Simulation summary

compound, symmetry, case, method, remark, volume [Å³ per atom], observed
BaSrCaMgCd₂Sb₂As₂, Cm, 1 + 1 superlattice, r2SCAN meta-GGA, -, 29, -
Mg₂SiGeO₆, Amm2, 2 + 2 superlattice, rigid-ion Morse (force field), -, 9, -
BeCu₂SiSe₂S₂, Pm, 2 + 2 superlattice, PET-MAD-S 1.6 (machine-learned potential), -, 18, -
ZrTiSiGe, Pmm2, 2 + 2 superlattice, WC, -, 17, -
Mg2Sn2SbPAs2, P1, 2 + 2 superlattice, PET-MAD-S 1.6+D3(BJ) (machine-learned potential), -, 28, -
Rb₂MnBr₂Cl₂, I4/mmm, 1 + 1 superlattice, DFT-LDA, not the ground state, 28, -
PtSiGe, P4/nmm, 1 + 1 superlattice, OFR2, -, 17, -
CrV₂C, Cmcm, -, DFT (PBEsol), -, 10, -
Hf₂InN, R3̄m, -, r2SCAN meta-GGA, -, 17, -
LiYbAg2P2, P-3m1, -, PET-OMat-S (machine-learned potential), -, 17, -
Ba₂CaIn₂Sb₄, C2/m, -, MACE-MPA-0 (machine-learned potential), -, 35, -
D022 tantalum trialuminide, -, -, DFT (PBEsol), -, 16, "volume = 15.75 Å³/atom (293 K, diffraction)"
Fe₂CoPt₂Ni, P4mm, -, DFT (PBEsol), -, 12, -
LaPrCu₂O₆, R3̄, 2 + 2 superlattice, DFT (PBEsol), -, 11, -
rock-salt TaC, Fm-3m, -, HSE06 hybrid DFT, -, 11, volume = 11.04 Å³/atom (diffraction)
Ti₂Ta₂GeSi, P4mm, -, r2SCAN meta-GGA, -, 16, -
Ti₁₀VCr, P6̄2m, 1 + 1 superlattice, r2SCAN meta-GGA, -, 17, -
LaAu4Ag, F-43m, -, PET-OMat-S (machine-learned potential), -, 21, -
Ni₂GaSiGe₂, P1, -, PET-OMat-S (machine-learned potential), -, 14, -
rutile-type calcium bromide, -, -, WC, -, 33, CaBr2 (Pnnm): volume = 32.74 Å³/atom (diffraction)
ordered Sr₀.₅Ca₀.₅F₂, P4/nmm, 4 + 4 superlattice, HSE06 hybrid DFT, -, 15, -
KAgBr₂, Pmmn, 2 + 2 superlattice, DFT (PBEsol), -, 28, -
nickel oxide, P4₂/mmc, -, DFT (PBEsol), -, 10, NiO (Fm-3m): volume = 9.11 Å³/atom (diffraction)
BaSrCu₆Si₂, P4̄m2, 1 + 1 superlattice, r2SCAN meta-GGA, -, 18, -